Computed values

tetragonal intermetallic FeCo$_{3}$PtNi$_{3}$ (P4mm) (uniaxial strain ∥ [001]: +2%) was studied in PBE, where its volume per atom equals 11.7 Å^3/atom.

TiO$_{2}$(B) ((010) in-plane biaxial strain of +2.4%) was studied in MACE-MPA-0 (machine-learned potential), where its volume per atom equals 12.6 Å^3/atom. Experiment gives unstrained TiO2 (P42/mnm) a volume of 10.41 Å³/atom (diffraction).